DFT results

Task: estimate the HSE06+D3(BJ) result for triclinic Y$_2$Cl$_2$I$_3$Br (space group P1, no. 1) (on the lattice of Sc2Cl2I3Br).
Answer: calculated smallest direct gap 3.343 eV

Task: estimate the AM05+U result for rhombohedral Mg$_5$S$_3$SeTe (space group R3m, no. 160).
Answer: calculated smallest direct gap 1.354 eV

Q: What does PBEsol+D3(BJ) give for tetragonal ordered Cs$_{1.5}$Rb$_{0.5}$Te (space group P$\bar{4}$m2, no. 115) (on the lattice of Cs3RbSe2)?
A: The calculated smallest direct gap is 2.154 eV.

Task: estimate the HSEsol result for MgGePAs (space group I212121) (on the lattice of MgSnPAs).
Answer: calculated smallest direct gap 1.240 eV

Task: estimate the r²SCAN+SOC result for rhombohedral In$_2$Al$_2$P$_3$Sb (space group R3m, no. 160) (-1% biaxial strain in the (11-20) plane).
Answer: calculated smallest direct gap 0.743 eV

Q: What does hybrid DFT (HSE06) give for monoclinic Ga$_2$Ge$_2$O$_7$ (space group C2/m, no. 12)?
A: The calculated smallest direct gap is 4.582 eV.

Task: estimate the DD-RSH-CAM result for cubic CsRbV$_2$N$_4$ (space group F$\bar{4}$3m, no. 216) (-2% uniaxial strain along [110]).
Answer: calculated smallest direct gap 1.361 eV

Task: estimate the DD-PBE0 result for rhombohedral ordered Mg$_{0.5}$Cd$_{0.5}$O (space group R$\bar{3}$m, no. 166) (+2% biaxial strain in the (0001) plane, other dimensions held).
Answer: calculated smallest direct gap 3.480 eV

Q: What does RS-DDH+SOC give for Rb2BiSbO4 (space group C2)?
A: The calculated smallest direct gap is 3.812 eV.

Q: What does r²SCAN+D3(BJ) give for NiAs-type magnesium selenide?
A: The calculated smallest direct gap is 3.413 eV.
Measurements on MgSe (zincblende, F-43m) find a band gap of 4.0 eV.

Q: What does DD-RSH-CAM give for CsAg2Cl2I (space group P21/m)?
A: The calculated smallest direct gap is 4.960 eV.

Task: estimate the PBEsol0 result for tetragonal Ag$_2$GaScS$_4$ (space group I$\bar{4}$, no. 82).
Answer: calculated smallest direct gap 3.687 eV

Q: What does r²SCAN+D3(BJ) give for orthorhombic LaIBr$_2$ (space group Cmc2$_1$, no. 36) (-1% uniaxial strain along [100])?
A: The calculated smallest direct gap is 3.062 eV.

Task: estimate the AM05 result for triclinic RbCdSbBr3Cl3 (space group P1) (uniaxial strain ε = -0.8% along [100]).
Answer: calculated smallest direct gap 3.174 eV

Q: What does DFT (r2SCAN) give for Na2TlInF6 (space group R3) (+3% shear strain between [0001] and [11-20])?
A: The calculated smallest direct gap is 4.689 eV.

Task: estimate the GW (G0W0@PBE) result for ZrTiO4 (space group C2) (+3% biaxial strain in the (001) plane).
Answer: calculated smallest direct gap 5.111 eV
As measured, unstrained ZrTiO4 (alloy, Pbcn) has a band gap of 3.65 eV (diffuse reflectance at room temperature).

Q: What does DFT-PBEsol give for tetragonal perovskite lead(II) titanate (+3% biaxial strain in the (100) plane)?
A: The calculated smallest direct gap is 2.554 eV.

Q: What does hybrid DFT (HSE06) give for MgCd3Se4 (space group R3m) (on the lattice of MgCd3S4)?
A: The calculated smallest direct gap is 2.148 eV.

Task: estimate the DFT (LDA) result for Ga2AlP2N (space group Cm).
Answer: calculated smallest direct gap 0.427 eV

Q: What does HSEsol give for cubic Ca$_3$PBr$_3$ (space group Pm$\bar{3}$m, no. 221) (-0.5% uniaxial strain along [001])?
A: The calculated smallest direct gap is 2.470 eV.

Q: What does hybrid DFT (HSE06) give for orthorhombic Zn$_3$Se$_2$Te (space group Imm2, no. 44) (+1.5% biaxial strain in the (001) plane)?
A: The calculated smallest direct gap is 2.070 eV.

Task: estimate the HSE12 result for rhombohedral ordered Ge$_{0.75}$Si$_{0.25}$ (space group R3m, no. 160) (+2% biaxial strain in the (0001) plane, other dimensions held).
Answer: calculated smallest direct gap 0.940 eV, strain energy 11.26 meV/atom and direction-averaged in-plane stress σ$_{ip}$ (positive for tension) 4.099 GPa

Task: estimate the hybrid DFT (HSE06) result for trigonal lanthanum oxyselenide (La$_2$O$_2$Se) (space group P$\bar{3}$m1, no. 164) (at 0.5 GPa).
Answer: calculated smallest direct gap 3.659 eV

Q: What does DFT (r2SCAN) give for GaAlB3N5 (space group R3m) (at 10 GPa)?
A: The calculated smallest direct gap is 3.962 eV.

Q: What does hybrid DFT (HSE06) give for Ca2CdSeO6 (space group R-3)?
A: The calculated smallest direct gap is 3.596 eV, the VRH shear modulus G is 46.56 GPa, the polycrystalline Young's modulus (Hill) is 125.0 GPa, the Poisson's ratio ν$_H$ in the Hill approximation is 0.342, the polycrystalline longitudinal sound velocity is 6.172 km/s and the speed of sound (shear waves, polycrystal) is 3.025 km/s.

Task: estimate the DD-r²SCANH result for orthorhombic Ba$_2$GeS$_4$ (space group Ama2, no. 40) (on the lattice of Ba2SiS4).
Answer: calculated smallest direct gap 4.625 eV

Q: What does SCAN0 give for trigonal KAgTiF$_6$ (space group P312, no. 149)?
A: The calculated smallest direct gap is 5.604 eV.

Q: What does DFT-PBEsol give for cubic KPbIrH$_6$ (space group F$\bar{4}$3m, no. 216)?
A: The calculated smallest direct gap is 1.980 eV.

Q: What does r²SCANh give for tetragonal MgYNO (space group P4/mmm, no. 123)?
A: The calculated smallest direct gap is 2.221 eV.

Q: What does HISS give for rhombohedral BeZn$_3$STe$_3$ (space group R3m, no. 160)?
A: The calculated smallest direct gap is 1.975 eV and the directionally averaged hole effective mass (harmonic mean) is 0.285 m₀.

Q: What does hybrid DFT (HSE06) give for rhombohedral LiScAlBiO$_6$ (space group R3, no. 146) (+3% uniaxial strain along [1-100])?
A: The calculated smallest direct gap is 2.700 eV.

Q: What does hybrid DFT (HSE06) give for orthorhombic Al$_3$PAs$_2$ (space group Imm2, no. 44) (+3% biaxial strain in the (001) plane)?
A: The calculated smallest direct gap is 2.373 eV.